DFT results

compound & space group & case & method & result & measured \\
\hline
ZrSi2C3 & I-4m2 & - & PET-OMAD-S (machine-learned potential) & lowest optical phonon at the zone centre (negative if imaginary) 173.2 cm⁻¹ & - \\
Ba2Ag2Al & Immm & - & DFT-PBEsol & lowest optical phonon at the zone centre (negative if imaginary) 69.48 cm⁻¹ & - \\
L10 PdCu & P4/mmm & - & DFT-r2SCAN & lowest optical phonon at the zone centre (negative if imaginary) 212.8 cm⁻¹ & - \\
HfSnS$_2$Se$_2$ & Imm2 & - & PET-OMAD-S (machine-learned potential) & lowest optical phonon at the zone centre (negative if imaginary) 35.45 cm⁻¹; mean lattice thermal conductivity at 300 K 2.220 W/(m K); mean lattice thermal conductivity at 300 K with a single isotope of each element 2.231 W/(m K) & - \\
YNi3Zn2 & Cmmm & - & PET-OMat-S (machine-learned potential) & lowest optical phonon at the zone centre (negative if imaginary) 95.73 cm⁻¹ & - \\
RbK2LaBr6 & R3 & - & N12 & lowest optical phonon at the zone centre (negative if imaginary) 40.42 cm⁻¹; mean electronic relative permittivity 2.565; long-wavelength refractive index (mean over directions) 1.601; birefringence (extraordinary less ordinary index) -0.003 & - \\
K2Sn2TeSe5 & P1 & - & MACE-MPA-0 (machine-learned potential) & lowest optical phonon at the zone centre (negative if imaginary) 33.88 cm⁻¹ & - \\
NbNO & I41md & - & DFT-PBEsol & lowest optical phonon at the zone centre (negative if imaginary) 86.83 cm⁻¹; mean lattice thermal conductivity at 300 K 8.839 W/(m K); lattice thermal conductivity across the c axis at 300 K 11.14 W/(m K); mean lattice thermal conductivity at 300 K with a single isotope of each element 8.841 W/(m K) & - \\
Er$_2$CuAu & Fm-3m & - & DFT-PBEsol & lowest optical phonon at the zone centre (negative if imaginary) 71.77 cm⁻¹ & - \\
Bi$_4$Sb$_2$Se$_3$ & P-3m1 & - & PET-MAD-S 1.6+D3(BJ) (machine-learned potential) & lowest optical phonon at the zone centre (negative if imaginary) 12.52 cm⁻¹ & - \\
Ti3S5Se & R3 & on the lattice of Hf3S5Se & r2SCAN+D3(BJ) & lowest optical phonon at the zone centre (negative if imaginary) -29.81 cm⁻¹ & - \\
Cr$_2$Ir & Cmcm & - & DFT-r2SCAN & lowest optical phonon at the zone centre (negative if imaginary) 101.4 cm⁻¹ & - \\
CsCuF5 & C2/m & on the lattice of CsAgF5 & DFT-PBEsol & lowest optical phonon at the zone centre (negative if imaginary) 31.56 cm⁻¹ & - \\
Sn$_2$GeSSe$_5$ & P3m1 & - & PET-MAD-S 1.6+D3(BJ) (machine-learned potential) & lowest optical phonon at the zone centre (negative if imaginary) 18.84 cm⁻¹ & - \\
magnesium orthogermanate & Cmc2$_1$ & in the Mg$_2$SiO$_4$ lattice & DFT-PBEsol & lowest optical phonon at the zone centre (negative if imaginary) 79.87 cm⁻¹; mean electronic relative permittivity 3.590; long-wavelength refractive index (mean over directions) 1.895 & unstrained Mg2GeO4 (Fd-3m): refractive index 1.769 (powder, at 589 nm, grain immersion in white light) \\
Ca$_2$MgSnN & P4/mmm & - & MACE-MPA-0 (machine-learned potential) & lowest optical phonon at the zone centre (negative if imaginary) -35.02 cm⁻¹ & - \\
RuPt & P4/nmm & - & MACE-MPA-0 (machine-learned potential) & lowest optical phonon at the zone centre (negative if imaginary) 84.75 cm⁻¹ & - \\
InAl3PAs3 & Pmm2 & -2% uniaxial strain along [010] & r2SCAN+D3(BJ)-ATM & lowest optical phonon at the zone centre (negative if imaginary) 59.95 cm⁻¹; mean electronic relative permittivity 8.626; long-wavelength refractive index (mean over directions) 2.937 & - \\
BaPdO$_3$ & C2/m & - & vdW-DF & lowest optical phonon at the zone centre (negative if imaginary) 39.22 cm⁻¹ & - \\
silver aluminum sulfide & P-4m2 & - & DFT-PBEsol & lowest optical phonon at the zone centre (negative if imaginary) 64.70 cm⁻¹; mean electronic relative permittivity 6.137; long-wavelength refractive index (mean over directions) 2.477; birefringence (extraordinary less ordinary index) 0.134 & AgAlS2 (chalcopyrite, I-42d): refractive index 2.3 \\
GaAl$_2$As$_2$P & I-4m2 & - & PET-MAD-S 1.6 (machine-learned potential) & lowest optical phonon at the zone centre (negative if imaginary) 88.11 cm⁻¹ & - \\
Cd$_2$MgTe$_3$ & Imm2 & - & DFT-r2SCAN & lowest optical phonon at the zone centre (negative if imaginary) 37.45 cm⁻¹; mean lattice thermal conductivity at 300 K 5.164 W/(m K); mean lattice thermal conductivity at 300 K with a single isotope of each element 5.259 W/(m K) & - \\
KCuO & I4/mmm & +3% biaxial strain in the (001) plane & DFT-r2SCAN & lowest optical phonon at the zone centre (negative if imaginary) 65.15 cm⁻¹ & - \\
V$_4$FeW$_3$ & Im-3m & +5.4% [110]/[001] shear strain & DFT-PBEsol & lowest optical phonon at the zone centre (negative if imaginary) 136.1 cm⁻¹ & - \\
Ba$_6$Sr$_2$MgCa$_3$ & Imm2 & - & DFT-PBEsol & lowest optical phonon at the zone centre (negative if imaginary) 25.83 cm⁻¹ & - \\
Nb$_6$Cr & C2/m & under uniaxial strain of +1% in the [100] direction, other dimensions fixed & DFT-r2SCAN & lowest optical phonon at the zone centre (negative if imaginary) 88.90 cm⁻¹ & - \\
Mg$_2$CdZn$_2$Se$_5$ & Imm2 & - & DFT-r2SCAN & lowest optical phonon at the zone centre (negative if imaginary) 40.14 cm⁻¹; mean lattice thermal conductivity at 300 K 7.106 W/(m K); mean lattice thermal conductivity at 300 K with a single isotope of each element 7.415 W/(m K) & - \\
Zr$_2$N$_2$Te & P6$_3$/mmc & 10 GPa & SevenNet-0 (machine-learned potential) & lowest optical phonon at the zone centre (negative if imaginary) 68.98 cm⁻¹ & - \\
Y$_2$Co$_2$Cu & Immm & - & PET-OMat-S (machine-learned potential) & lowest optical phonon at the zone centre (negative if imaginary) 106.6 cm⁻¹ & - \\
indium monoxide & I4/mmm & - & DFT-PBEsol & lowest optical phonon at the zone centre (negative if imaginary) 130.9 cm⁻¹ & - \\
SbGa3NAs3 & Pm & - & DFT-r2SCAN & lowest optical phonon at the zone centre (negative if imaginary) 50.80 cm⁻¹ & - \\
Sn$_3$Si$_4$C$_3$ & R3m & (0001) plane strained biaxially by +3%, remaining dimensions unchanged & PET-OMat-S (machine-learned potential) & lowest optical phonon at the zone centre (negative if imaginary) 28.99 cm⁻¹ & - \\